Simulation summary

When Sc3ZnGa3Ge2 (10-10) (P-62m, no. 189) (17.6 Å thick) is calculated with DFT (LDA), the electronic DOS in a window of about ±0.2 eV centered on the Fermi energy is 0.468 states/eV per atom.
Experiment gives Co2FeSi (Fm-3m) an ordered moment of 2.6 μB (L2_1 full Heusler, for Fe, 300 K, XMCD at L2). When Heusler Co2FeSi is calculated with OFR2, the electronic DOS in a window of about ±0.4 eV centered on the Fermi energy is 0.889 states/eV per atom, the spin polarization ratio near the Fermi energy is -60.22 % and the largest local magnetic moment (spin contribution) is 2.881 μ_B.
When Mg4Sc3Ag (P4/mmm, no. 123) is calculated with DFT-PBEsol (remark: without LO-TO splitting), the highest phonon wavenumber at q = 0 (without LO–TO splitting) is 269 cm⁻¹.
We ran DFT-PBEsol on Fe4NiAl3 (Cmmm, no. 65) and found that its electronic DOS in a window of about ±0.4 eV centered on the Fermi energy is 1.330 states/eV per atom, its spin polarization ratio near the Fermi energy is -20.93 %, its largest local magnetic moment (spin contribution) is 0.472 μ_B, its MAE per atom (> 0 for easy axis) is -0.004 meV per atom, its uniaxial magnetocrystalline anisotropy constant Ku (positive for easy axis) is -0.051 MJ/m³ and its M_orb for the most magnetic atomic species is 0.025 μ_B.
We ran optB88-vdW on Ga2Al5P5As2 (Cm, no. 8) (remark: doubtful: it includes the strain energy of another functional's geometry) and found that its E_f is -0.6 eV per atom.
When Fe6CoPt2Ni (110) (P4mm, no. 99) (5.8 Å thick) is calculated with DFT-PBEsol, the surface energy γ is 2.6 J m⁻².
When a neutral S-on-Se antisite defect (SSe) (site 1 of 2) in ordered CdS0.25Se0.5Te0.25 (R3m, no. 160) (supercell size: 32 atoms, reference: pure elements) is calculated with revTPSS (remark: doubtful: it includes the strain energy of another functional's geometry), the defect formation energy is 0.0 eV.
When Co4Ni3 (110) (Immm, no. 71) (10.0 Å thick) is calculated with DFT-r2SCAN, the work function φ is 5.0 eV.
We ran r²SCAN+D4 on I substituting for Te in KTlTe2 (I4/mcm) (1 in 16) (remark: doubtful) and found that its substitution energy E_sub is -0.9 eV.
We ran HSE12 on a (10-10) film of Ti2NiAl3 (slab thickness of about 9 Å, indexed in the ordered cell, Al atoms nearest the surface replaced with Cu) and found that its computed band-gap energy is 0.0 eV.
We ran GW (G₀W₀@HSE06) on ordered Sn1.5Si0.5S3 (R3, no. 146) and found that its computed band-gap energy is 1.5 eV.
We ran DFT-PBEsol on a substitutional Ru impurity at the Co site (RuCo) in FeCoNiAl (F-43m, no. 216) (1 in every 8 substituted) and found that its electronic DOS in a window of about ±0.4 eV centered on the Fermi energy is 0.952 states/eV per atom, its spin polarization ratio near the Fermi energy is -55.12 % and its largest local magnetic moment (spin contribution) is 2.751 μ_B.
When ordered In0.5Ga0.5Sb (110) (Pmn21, no. 31) (8.7 Å thick) is calculated with HSEsol, the VBM depth below vacuum is 5.0 eV.
We ran DFT-r2SCAN on the (11-20) surface of Ga3AlP2Sb2 (P3m1) (8.2 Å film) and found that its computed band-gap energy is 1.4 eV.
When Cs2GeF2Cl4 (100) (I4/mmm, no. 139) (7.0 Å thick) is calculated with DFT-r2SCAN, the conduction band minimum below the vacuum level is 3.1 eV.
We ran DFT-HSE06 on NaLiZnTe2 (P3m1) and found that its cell parameter a is 7.742 Å, its length of lattice vector b is 4.470 Å, its unit cell dimension c is 7.646 Å, its crystal density is 4.399 g/cm³, its average distance from each atom to its closest neighbor is 2.772 Å and its mean bond length at the Zn site for 4-fold coordination is 2.732 Å.